Computed values

formula, space group, system, theory, remark, result
Ca2CrN3 (calcium chromium nitride), C2/c, -, r2SCAN, -, theoretical density 3.55 g/cc; energy relative to competing phases 39 meV/atom; cohesive energy Ec 4.79 eV per atom
Mo3O2S4, Cm, -, r2SCAN, -, magnetization M 0.0 μB/atom
Pa-Ni compound PaNi, Cmcm, -, r2SCAN, -, heat of formation -0.3 eV per atom
Y7Cu16WO32 (yttrium copper tungsten oxide), P1, -, r²SCAN+U, -, compression modulus 179 GPa
Tc2Ru12Rh2Si16H, I4mm, treated as non-magnetic, r2SCAN, -, theoretical band gap Eg 0.0 eV
Nb3Ir4Al2Sb3 (niobium iridium aluminum antimonide), P-43m, -, r2SCAN, -, r2SCAN-calculated ε_inf 18.10
Ni5Pt3, P2/m, -, r2SCAN, -, atomic volume 13 A^3/atom
HgCd2F6 (mercury cadmium fluoride), P3112, (0001) surface, r²SCAN+rVV10, -, surface energy γ 0.6 J/m2
Dy15H4O15F11, Cm, Ca_Dy, "the study of a defect (r²SCAN, against HSE06's band edges)", -, formation energy of the dopant with the Fermi level at midgap 1.53 eV
HfOSe, P213, -, r2SCAN, -, atomic volume 16 A^3/atom
Nb5NiGe3, P63/mcm, (11-22) surface, r2SCAN, -, surface energy γ 2.1 J/m2
YCu2InO4 (yttrium copper indium oxide), P-3m1, -, HSE06, -, theoretical band gap Eg 1.9 eV
K17Mg9CdOF35, I4mm, -, r²SCAN+rVV10, -, energy relative to competing phases 37 meV/atom
CaYSiO3N, Pnma, -, "PBEsol ΔSCF, scaled to measurement", -, estimated lowest 4f→5d absorption energy of Ce³⁺ 2.39 eV
KGaO2 (potassium gallium oxide), I-42d, -, r²SCAN+rVV10, -, magnetization M 0.0 μB/atom
Ag7Mo4O16 (silver molybdenum oxide), R-3m, "(11-26) surface, slab: large", r2SCAN, -, DFT-r2SCAN adsorption energy of atomic fluorine 0.67 eV
Hf-Ta compound HfTa2, C2/m, -, r2SCAN, -, shear modulus μ 45 GPa; Young's modulus of elasticity 123 GPa
Si2HCl, P3m1, -, r2SCAN, -, heat of formation -0.4 eV per atom
SrSiAs2, I-42d, (101) surface, r²SCAN+rVV10, may be polar, surface energy γ 0.9 J/m2
Sc2SeS, R-3m, -, r2SCAN, -, magnetization M 0.0 μB/atom
Co-Ni compound CoNi, R-3m, -, r2SCAN, -, theoretical density 9.22 g/cc; energy relative to competing phases 40 meV/atom; cohesive energy Ec 4.67 eV per atom; density of states at the Fermi energy 1.00 per eV per atom
Hf6AgHg, Pm-3, -, r²SCAN+rVV10, -, compression modulus 123 GPa
Hf3SiB4, Pmmm, -, r2SCAN, -, theoretical density 10.86 g/cc; energy relative to competing phases 237 meV/atom; cohesive energy Ec 6.84 eV per atom; density of states at the Fermi energy 0.37 per eV per atom
K2PdAs2, Cmcm, -, r²SCAN+rVV10, -, shear modulus μ 9 GPa; Young's modulus of elasticity 25 GPa